## Al₃Ta₂Sc₄C₃ [#15]
DFT (r2SCAN) results
volume: 16.2 Å³ per atom

## ZrFe3 [R-3m]
DFT (r2SCAN) results
volume: 14.3 Å³ per atom

## C8H8Cl4N4Zn [Cmcm]
r2SCAN+rVV10 results
volume: 11.8 Å³ per atom

## Ho3CuGeS7 [P63]
DFT (r2SCAN) results
volume: 20.1 Å³ per atom

## Mn₁₃Cu₁₁O₃₂ [#12]
r2SCAN+U results
volume: 10.3 Å³ per atom

## Zr3Fe8Ir [R3m]
DFT (r2SCAN) results
volume: 14.3 Å³ per atom

## TlPbTeI [R3m]
r2SCAN+rVV10 results
volume: 38.0 Å³ per atom

## Zr2NbGa2 [P4/mbm]
DFT (r2SCAN) results
volume: 18.9 Å³ per atom

## IrGaAl2 [Cmcm]
DFT (r2SCAN) results
volume: 16.1 Å³ per atom

## Re₂TlCsO₈ [#164]
r2SCAN+rVV10 results
volume: 24.2 Å³ per atom

## IrFe₁₄Cr [#65]
DFT (r2SCAN) results
volume: 12.0 Å³ per atom

## C₁₈H₁₂N₂O₄ [#2]
r2SCAN+rVV10 results
volume: 10.1 Å³ per atom
measured: volume = 10.91 Å³/atom (295 K, diffraction)

## TiCdYbSbO₇ [#74]
DFT (r2SCAN) results
volume: 12.0 Å³ per atom

## Pd₃Sr₂Si₂ [#12]
DFT (r2SCAN) results
volume: 21.2 Å³ per atom

## Rb₂Cs₂P₂O₇ [#12]
DFT (r2SCAN) results
volume: 19.1 Å³ per atom

## Ga₂Sr₄O₇ [#14]
DFT (r2SCAN) results
volume: 15.4 Å³ per atom

## CuLa₆As₂ [#189]
r2SCAN+rVV10 results
volume: 28.0 Å³ per atom

## Ag₄Pt [#166]
DFT (r2SCAN) results
volume: 16.7 Å³ per atom

## VHf₄N₄ [#87]
DFT (r2SCAN) results
volume: 12.3 Å³ per atom

## Ti₃Li₄S₈ [#166]
DFT (r2SCAN) results
volume: 18.2 Å³ per atom

## ZnCu₂Ti₃ [#123]
DFT (r2SCAN) results
volume: 14.7 Å³ per atom

## Nd₂TeO₆ [#19]
DFT (r2SCAN) results
volume: 14.5 Å³ per atom
measured: volume = 14.28 Å³/atom (293 K, diffraction)

## Cs₂SiB₄S₉ [#5]
r2SCAN+rVV10 results
volume: 24.5 Å³ per atom

## Ti₃Tb₂Ge₄ [#62]
DFT (r2SCAN) results
volume: 18.9 Å³ per atom

## PtTaSi [#189]
DFT (r2SCAN) results
volume: 15.1 Å³ per atom

## SrY5Ag6 [Cmmm]
DFT (r2SCAN) results
volume: 24.6 Å³ per atom

## Hf5Mn4Pd [P4/mmm]
DFT (r2SCAN) results
volume: 17.0 Å³ per atom

## Ac₂LaRb₃Te₆ [#12]
r2SCAN+rVV10 results
volume: 42.1 Å³ per atom

## ZnHgRb₂F₆ [#225]
DFT (r2SCAN) results
volume: 16.0 Å³ per atom

## TlCuCrCl6 [C2]
r2SCAN+U+rVV10 results
volume: 25.7 Å³ per atom

## TmNi2SbO6 [R3]
r2SCAN+U results
volume: 11.3 Å³ per atom

## CeSi₅ [#71]
DFT (r2SCAN) results
volume: 17.5 Å³ per atom